We ran revPBE+D3 on Sc5Ge3 in P63/mcm and found that its lattice parameter a is 7.844 Å and its lattice parameter c is 5.757 Å. In experiments on Sc5Ge3 (P63/mcm), a = 7.939, c = 5.883 Å (Mn5Si3 type, x-ray diffraction).
We ran RPA on α-BiB3O6 in C2 (on the r2SCAN structure) (remark: Reuss's bound; only a stand-in for this quantity) and found that its bulk modulus is 28 GPa. In the lab, it shows a bulk modulus of 38 GPa (high-pressure powder XRD).
We ran HSEsol on β-silver(I) iodide in P63mc and found that its formation energy from the elements is -0.36 eV/atom. Measurements on it find a formation enthalpy of -14.9 kcal/mol (hexagonal).
We ran DFT (r2SCAN) on barium chromate (BaCrO4) in Pnma and found that its bulk modulus is 55 GPa. Experiment gives it a bulk modulus of 53 GPa (high-pressure X-ray diffraction in methanol-ethanol).
When wolframite nickel(II) tungstate (lattice parameters and atomic positions from r2SCAN+U) is calculated with HLE17, the calculated electronic band gap is 2.11 eV. Measurements on it find a band gap of 2.97 eV (wolframite).
When ruthenium sesquisilicide (Ru2Si3) in Pbcn is calculated with B3LYP, the calculated electronic band gap is 1.45 eV. In experiments on Ru2Si3 (Pbcn), the band gap is 0.84 eV (single crystal, photothermal deflection spectroscopy).
When alpha-Bi2O2(SeO3) in Aem2 is calculated with HSE06+D3, the calculated electronic band gap is 4.13 eV.
We ran DFT (r2SCAN) on CsLaP4O12 in P21 and found that its average volume per atom is 16.6 A^3/atom. Measurements on it find a volume of 16.23 Å³/atom (293 K, diffraction).